Calculated properties

| crystal | space group | case | functional | remark | result | expt. |
|---|---|---|---|---|---|---|
| Sr4SbAs | Cmcm | - | DFT (LDA) | - | formation energy -0.92 eV per atom | - |
| NaRbBi2O4 | C2 | - | SevenNet-0 (machine-learned potential) | - | formation energy -1.37 eV per atom | - |
| Ca2MgCrO6 | I4/m | - | hybrid DFT (HSE06) | doubtful | hole mass (harmonic mean over directions) 1.998 m_e | - |
| In6LuScO2 | Fm-3m | - | DFT (r2SCAN) | - | density of states within about 0.2 eV of the Fermi level 0.717 states/eV per atom | - |
| indium niobate | C2/m | at the lattice parameters of GaNbO4 | vdW-DF-cx | - | computed smallest direct gap 3.925 eV | - |
| LaMn2AlGaGe | P4mm | - | DFT (r2SCAN) | doubtful: it relaxed to a cell whose proportions differ from the given one's by over 8% | volume 20.3 Å³ per atom | - |
| YFI2 | P6_3/mmc | - | r2SCAN+D3(BJ)-ATM | - | computed band gap 3.00 eV | - |
| WReSSe3 | Pmn21 | - | r2SCAN+rVV10 | - | lattice constant a 3.226 Å; lattice constant b 5.705 Å; lattice constant c 12.95 Å; density 8.907 g/cm³; mean distance to the nearest neighbour 2.442 Å; mean distance from S to its 3 nearest neighbours 2.386 Å | - |
| In2GeI4 | C2/m | on the lattice of In2SnI4 | DFT-PBEsol | without LO-TO splitting | highest zone-center phonon 129 cm⁻¹ | - |
| WSeCl4 | P-1 | on the lattice of WSCl4 | rVV10 | - | lowest optical phonon at the zone centre (negative if imaginary) 43.42 cm⁻¹ | - |
| Cs2RuBr5Cl | I4mm | - | DFT-PBEsol | doubtful: the cell and its end members may not have kept one structure | energy of mixing from Cs2RuBr6 and Cs2RuCl6 in the Fm-3m structure 2.265 meV/atom | - |
| MnFeNiGa | Imm2 | - | DFT (r2SCAN) | - | volume 11.7 Å³ per atom | - |
| Mg2CdHgTe4 | I-4 | - | BEEF-vdW | - | electron effective mass 0.11 electron masses | - |
| Cd5Hg3S8 | P3m1 | -3% biaxial strain in the (0001) plane | Stillinger-Weber (force field) | - | volume 23.9 Å³ per atom | - |
| dibarium nitride | P4/nmm | - | SevenNet-l3i5 (machine-learned potential) | - | volume 44.3 Å³ per atom | Ba2N (R-3m): volume 35.03 Å³/atom (293 K, diffraction) |
| tungstenite (tungsten disulfide) | P6_3/mmc | +1% uniaxial strain parallel to [1-100] | optB86b-vdW | - | volume 18.1 Å³ per atom | unstrained WS2 (P63/mmc): volume 17.68 Å³/atom (diffraction) |
| ZrCoBi | F-43m | -2% uniaxial strain along [110] | DSH+SOC | - | computed smallest direct gap 1.476 eV | - |
| L12 TiPd3 | Pm-3m | - | MACE-MPA-0 (machine-learned potential) | - | formation energy -0.64 eV per atom | TiPd3 (P63/mmc): formation enthalpy -260 kJ/mol (powder, direct synthesis calorimetry) |
| RbAuS2 | Pmmm | - | PET-OMat-S (machine-learned potential) | - | shear modulus (Hill average) 8.95 GPa; Young's modulus (Hill average) 23.82 GPa; Poisson's ratio (Hill average) 0.331; longitudinal speed of sound in a polycrystal 2.696 km/s; transverse speed of sound in a polycrystal 1.355 km/s; elastic Debye temperature 146.4 K | - |
| CuGeAsSe | R3m | - | vdW-DF3-opt2 | - | formation energy -0.12 eV per atom | - |
| TaVW2 | P2/m | - | SevenNet-0 (machine-learned potential) | - | lowest optical phonon at the zone centre (negative if imaginary) 73.86 cm⁻¹ | - |
| ScRh2In | Fm-3m | - | DFT (LDA) | - | lowest optical phonon at the zone centre (negative if imaginary) 171.2 cm⁻¹ | - |
| GaAs | P63/mmc | on the lattice of AlAs | WC | - | density of states within about 0.2 eV of the Fermi level 0.402 states/eV per atom; mean Fermi velocity 8.099 10⁵ m/s | - |
| NiPtF6 | R-3 | +1.5% biaxial strain parallel to (10-10) | hybrid DFT (HSE06) | - | lowest optical phonon at the zone centre (negative if imaginary) 125.4 cm⁻¹ | - |